crystal & space group & case & theory & remark & result & experimental value \\
\hline
marcasite-type RuAs$_{2}$ & - & - & DFT-LDA & - & calculated direct band gap 0.794 eV & - \\
Al$_{4}$AsSb$_{3}$ & Amm2 & P = 2 GPa & DD-RSH-CAM & - & calculated direct band gap 1.100 eV & - \\
AgHg$_{2}$BSe$_{4}$ & I$\bar{4}$ & -1.6% equibiaxial strain in (001) & LC-ωPBE & - & calculated direct band gap 5.118 eV & - \\
MgZn$_{2}$O$_{3}$ & I$\bar{4}$m2 & P = 4 GPa & r2SCAN meta-GGA & - & calculated direct band gap 2.019 eV & MgZn2O3 (alloy, P63mc): band gap = 3.99 eV (film, optical transmission) \\
SrO$_{2}$ & Cmcm & +1.5% [001] uniaxial strain & DFT (PBEsol) & - & calculated direct band gap 2.978 eV & - \\
Fr2ScInI6 & Fm-3m & - & r2SCAN+D3(BJ)-ATM & - & calculated direct band gap 1.992 eV & - \\
Al$_2$GaInN$_4$ & R-3m & at 10 GPa & DFT-LDA & - & calculated direct band gap 2.609 eV & - \\
Rb$_{2}$SrSnTe$_{4}$ & I$\bar{4}$2m & - & LDA (VWN) & - & calculated direct band gap 1.135 eV & - \\
cinnabar-type HgSe & - & - & HSE06 hybrid DFT & - & calculated direct band gap 1.296 eV & HgSe (F-43m): band gap = 0.0 eV (zero-gap material) \\
RbYS$_{2}$ & P$\bar{3}$m1 & - & HSE06 hybrid DFT & - & calculated direct band gap 3.811 eV & - \\
KNaZn$_{2}$P$_{2}$ & P$\bar{3}$m1 & - & PBE0-1/3 & - & calculated direct band gap 3.052 eV & - \\
LiO & P$\bar{6}$m2 & +4.5% shear deformation between [0001] and [11$\bar{2}$0] & HSE06 hybrid DFT & - & calculated direct band gap 4.659 eV; elastic strain energy 0.519 meV atom⁻¹; τ 0.425 GPa & unstrained LiO (P63/mmc): optical gap = 3.0 eV (powder, 295 K, UV/Vis diffuse reflectance) \\
Ga3BP4 & P-4m2 & - & HSE06 hybrid DFT & - & calculated direct band gap 1.365 eV & - \\
ZnAl$_{2}$SeTe$_{3}$ & P1 & -2.25% axial strain along [001] at fixed cross-section & RS-DDH & - & calculated direct band gap 2.575 eV & - \\
defect chalcopyrite CdAl2Te4 & I-4 & - & GLLB-SC & - & calculated direct band gap 2.942 eV & - \\
Pb2Ti3O8 & C2/m & +1.5% biaxial strain in the (010) plane, other dimensions held & HSE06 hybrid DFT & - & calculated direct band gap 3.170 eV & - \\
CsMgTlF$_{4}$ & I4mm & - & WC & - & calculated direct band gap 4.271 eV & - \\
Ba$_{2}$CaSeO$_{6}$ & Fm$\bar{3}$m & - & DD-RSH-CAM & - & calculated direct band gap 5.986 eV & - \\
CsRbBr$_{2}$F$_{2}$ & I4mm & - & HSE06 hybrid DFT & - & calculated direct band gap 3.889 eV; G$_{H}$ 5.94 GPa; E$_{Hill}$ 15.94 GPa; elastic tensor component C$_{11}$ 25.96 GPa; elastic tensor component C$_{12}$ 10.17 GPa; elastic tensor component C$_{13}$ 10.94 GPa & - \\
BN & F$\bar{4}$3m & +2.4% biaxial strain in (110), no Poisson relaxation & HSE06 hybrid DFT & - & calculated direct band gap 9.854 eV & BN (hexagonal (h-BN), P63/mmc): smallest direct gap = 6.4 eV (film, 300 K, photocurrent spectroscopy) \\
Al$_{5}$AsSb$_{4}$ & I$\bar{4}$ & P = 1 GPa & mBJ & - & calculated direct band gap 2.199 eV & - \\
NaLiGa$_{2}$Se$_{4}$ & I$\bar{4}$ & - & HSE06 hybrid DFT & - & calculated direct band gap 3.026 eV & - \\
PdPbF6 & R-3m & - & PBEsol0 & - & calculated direct band gap 4.285 eV & - \\
BaSrNF & R3m & - & HSE06 hybrid DFT & - & calculated direct band gap 3.056 eV & - \\
Pb$_{4}$Hg$_{2}$Se$_{4}$TeS & Cm & - & optB88-vdW & doubtful: the gap is so narrow that the bands may be crossed or inverted & calculated direct band gap 0.526 eV & - \\
SnBr$_{2}$ & C2/m & +1.5% [100] uniaxial strain & DD-PBE0+SOC & - & calculated direct band gap 2.882 eV & unstrained SnBr2 (Pnma): band gap = 3.4 eV \\
NaAsS2 & R-3m & - & optB88-vdW & - & calculated direct band gap 1.715 eV & NaAsS2 (P21/c): band gap = 2.23 eV \\
Al$_{3}$P$_{2}$As & I$\bar{4}$m2 & +1% biaxial strain in (110), no Poisson relaxation & HSE06@PBE & - & calculated direct band gap 2.588 eV & - \\
Mg$_{2}$SnPbS$_{2}$Se$_{2}$ & Cm & +2% axial strain along [001] at fixed cross-section & HSE06 hybrid DFT & - & calculated direct band gap 1.952 eV & - \\
Li$_{4}$AuI$_{2}$Cl & P2/m & - & HSE06 hybrid DFT & - & calculated direct band gap 2.611 eV & - \\
MgCdZn3Te5 & R3m & - & vdW-DF-cx & - & calculated direct band gap 0.991 eV & - \\
MgSe & P4$_{2}$/mnm & - & DFT-LDA & - & calculated direct band gap 2.507 eV & MgSe (zincblende, F-43m): band gap = 4.0 eV \\